First-principles data

r2SCAN+rVV10 predicts that rhombohedral Ba2AsI in R-3m has a theoretical density of 4.80 g cm⁻³, an energy relative to competing phases of -69 meV atom⁻¹ and a cohesion energy of 4.00 eV/atom.
r2SCAN predicts that Si: the Si(001) surface with 1 Br, 1 P and 1 Si added, structure 15bf5d has an E − E_start of -1.34 eV.
r2SCAN predicts that the (111) surface plane of β-tungsten monoboride has a surface energy of 2.32 J/m^2.
PBEsol predicts that HfO2: polar orthorhombic HfO2 with 3 Si and 1 H added, and 3 Hf removed, in charge state −1, structure e83c70 has an E − E_start of -1.61 eV.
an optimally tuned hybrid with spin-orbit coupling predicts that tetragonal YBi(PO4)2 in I-4m2 has a computed band gap of 6.10 eV.
r2SCAN+rVV10 gives rhombohedral Tl3SbS3 in R3m a computed band gap of 0.72 eV. As measured, it has a band gap of 1.78 eV (optical spectroscopy).
r2SCAN+rVV10 predicts that orthorhombic LiBC3 in Pmm2 has a theoretical density of 2.04 g cm⁻³, an energy relative to competing phases of 256 meV atom⁻¹, a cohesion energy of 6.22 eV/atom and a DOS at EF of 0.21 per eV per atom.
r2SCAN gives trigonal Na2LiLaV2O8 in P-3m1 a theoretical density of 3.95 g cm⁻³ and a cohesion energy of 5.58 eV/atom.
r2SCAN+rVV10 gives cubic Zr2MoTc in Fm-3m a net spin moment of 0.00 μB/atom.
the study of doping limits (r2SCAN, against HSE06's band edges) predicts that tetragonal CsK2BN2 in I4/mmm has a p-type Fermi level limit above Ev of 0.30 eV.
an optimally tuned hybrid (PBE-based) gives tetragonal Na7O2Cl3 in I4/mmm a computed band gap indirectness (E_dir − Eg) from the optimally tuned hybrid of 0.00 eV, a tuned short-range exact-exchange admixture of 32.2 % and a Wannier function spread (tuning orbital) of 1.64 Å².
HSE06 gives triclinic Li11Ta3O12F2 in P1 a computed minimum direct energy gap of 5.78 eV.